Q: What does DFT (PBE) give for GeSb₂Se₂Te₂ (R3m, No. 160) (remark: doubtful: it includes the strain energy of another functional's geometry)?
A: The formation energy per atom is -0.14 eV per atom.

Task: estimate the PET-OMat-S+D3(BJ) (machine-learned potential) result for a neutral Se vacancy (site 4 of 4) in WMo3Se8 (P-6m2) (48-atom cell, from the pure elements).
Answer: formation energy E_f 3.30 eV

Q: What does DFT-LDA give for the (112̄0) face of SnSiGe₂ (R3m, No. 160) (hydrogen-terminated film, 8.4 Å thick)?
A: The EA is 3.74 eV.

In the lab, ZnP2O6 (C2/c) shows a volume of 11.31 Å³/atom (diffraction).
Q: What does DFT (PBE) give for ZnP₂O₆ (C2/c, No. 15)?
A: The atomic volume is 12.0 Å³/atom.

Task: estimate the DFT (PBE) result for Zn₂SeTe (P3m1, No. 156).
Answer: atomic volume 26.6 Å³/atom

Q: What does rev-vdW-DF2 give for MoWSeTe₃ (Imm2, No. 44)?
A: The crystal density is 8.470 g/cc, the mean nearest-neighbour distance is 2.670 Å, the a-axis length is 3.478 Å, the b-axis lattice constant is 27.78 Å, the lattice constant c is 6.019 Å and the Se–neighbour distance averaged over the 3 closest atoms is 2.563 Å.

Task: estimate the GFN1-xTB (tight binding) result for NbWMo₂S₈ (niobium tungsten molybdenum sulfide) (P6̄m2, No. 187).
Answer: bulk modulus B0 56 GPa

Task: estimate the DFT (PBEsol) result for InAlS₃ (indium aluminum sulfide) (R32, No. 155).
Answer: crystal density 4.063 g/cc, mean nearest-neighbour distance 2.448 Å, a-axis length 6.316 Å, lattice constant c 16.89 Å and Al–neighbour distance averaged over the 6 closest atoms 2.436 Å

Task: estimate the r2SCAN meta-GGA result for the (100) face of Al₂In₃As₂Sb₃ (Imm2, No. 44) (film thickness 6.7 Å).
Answer: calculated energy gap 0.22 eV

When bulk GaAgO2 (α, delafossite, R-3m) is measured, the band gap is 2.38 eV.
Task: estimate the HSE06@PBE result for the (112̄0) face of delafossite GaAgO₂ (R3̄m, No. 166) (film thickness 9.0 Å).
Answer: calculated energy gap 1.94 eV

Q: What does DFT (PBE) give for In substituting for Sr in Sr2NCl (R-3m) (1 in 14)?
A: The total magnetization of the cell is 1 μB and the largest atomic spin magnetic moment is 0.209 μB.

Q: What does Stillinger-Weber (force field) give for Zn₄HgSe₃Te₂ (R3m, No. 160)?
A: The bulk modulus B0 is 68 GPa.

Q: What does r2SCAN meta-GGA give for Si₃Ge₅ (P4̄3m, No. 215)?
A: The ΘD (elastic) is 446.9 K.

Experimentally, bulk MgO (magnesia, Fm-3m) has a band gap of 7.8 eV.
Task: estimate the r²SCAN+rVV10 result for the (110) face of MgO (magnesium oxide) (film thickness 13.4 Å).
Answer: calculated minimum vertical band gap 2.618 eV

Task: estimate the DFT-LDA result for the neutral Y self-interstitial in half-Heusler PtYSb (supercell size: 48 atoms) (remark: doubtful).
Answer: total magnetization of the cell 0.005 μB and largest atomic spin magnetic moment 0.001 μB

Q: What does DFT (PBEsol) give for the (101̄0) face of TaW₂N₃ (tantalum tungsten nitride) (P6̄2c, No. 190) (film thickness 13.0 Å)?
A: The vacuum work function is 4.43 eV.

Q: What does DFT (PBEsol) give for GaZnPS (R3m, No. 160)?
A: The a-axis length is 3.818 Å, the lattice constant c is 18.74 Å, the crystal density is 4.171 g/cc, the mean nearest-neighbour distance is 2.331 Å and the minimum atomic pair distance r_min is 2.328 Å.

Task: estimate the PET-OMat-S (machine-learned potential) result for the (100) face of gamma''-NbNi₃ (I4/mmm, No. 139) (film thickness 7.3 Å).
Answer: surface formation energy 2.50 J/m2

Task: estimate the r²SCAN+rVV10 result for ScCl3 (R-3).
Answer: directionally averaged hole effective mass (harmonic mean) 1.640 m0

Q: What does r²SCAN+rVV10 give for the (001) face of MoPt2-type Pt₂V (Immm, No. 71) (film thickness 8.4 Å) (remark: doubtful: it includes the strain energy of another functional's geometry)?
A: The surface formation energy is 2.78 J/m2.

Task: estimate the DFT (PBEsol) result for the (001) surface of TiSe (Pnma) (6.2 Å film).
Answer: vacuum work function 4.00 eV

In the lab, NbPS (Immm) shows a = 3.438, b = 4.725, c = 11.88 Å (diffraction, on the paper's own axes) and a density of 5.29 g/cm³ (powder).
Q: What does DFT (PBEsol) give for NbPS (Immm, No. 71)?
A: The a-axis length is 3.396 Å, the b-axis lattice constant is 4.685 Å, the lattice constant c is 11.89 Å, the crystal density is 5.474 g/cc, the mean nearest-neighbour distance is 2.449 Å and the minimum atomic pair distance r_min is 2.224 Å.

Q: What does PW91 give for a Bi-on-Pb substitution in a sheet of PbFI (in-plane biaxial strain ε = +1.5%, substitution fraction 1/8) (remark: doubtful)?
A: The ionization potential is 5.19 eV.

Task: estimate the DFT (PBE) result for the (001) face of ZrTiO₄ (zirconium titanium oxide) (P2/c, No. 13) (film thickness 5.2 Å).
Answer: mean nearest-neighbour distance 1.902 Å, height difference between the highest and lowest nuclei in the film 3.654 Å and minimum atomic pair distance r_min 1.777 Å

Q: What does DFT (PBE) give for a neutral As antisite on the In site in InBiAsSb (R3m, No. 160) (vs. pure elements, 28 atoms/cell) (remark: doubtful: it includes the strain energy of another functional's geometry)?
A: The formation energy E_f is -0.26 eV.

Task: estimate the DFT (PBEsol) result for TiNbO₄ (titanium niobium oxide) (I4̄m2, No. 119).
Answer: atomic volume 12.1 Å³/atom

Task: estimate the DFT (PBEsol) result for a Si-on-N substitution (next to 1 Ge and 3 Zn) in ZnGeN₂ (R3m, No. 160) (ε_biaxial = -0.8%, strain plane (0001) in the ordered-cell basis, doping level 1/14).
Answer: substitution energy E_sub 4.31 eV

Experimentally, LiF (Fm-3m) has a surface energy of 0.34 J/m² (experimental).
Task: estimate the PBE+D3(BJ) result for the (001) face of LiF (lithium fluoride) (film thickness 13.7 Å).
Answer: surface formation energy 0.68 J/m2

Task: estimate the DFT (PBEsol) result for the (112̄0) face of Mg₂SSe (R3̄m, No. 166) (film thickness 7.5 Å).
Answer: EA 3.66 eV

Task: estimate the r2SCAN meta-GGA result for a neutral N vacancy in WC-type NbN (P-6m2) (36-atom cell).
Answer: mean radial displacement of the defect's first coordination shell (positive outward) 0.015 Å and maximum change in position of a host atom 0.019 Å

Q: What does DFT (PBEsol) give for ZnGeO₃ (C2/c, No. 15)?
A: The formation energy per atom is -1.61 eV per atom.

Q: What does HSE06@PBE give for the (11-20) surface of MgCd2SeTe2 (P3m1) (8.9 Å film)?
A: The calculated minimum vertical band gap is 2.433 eV.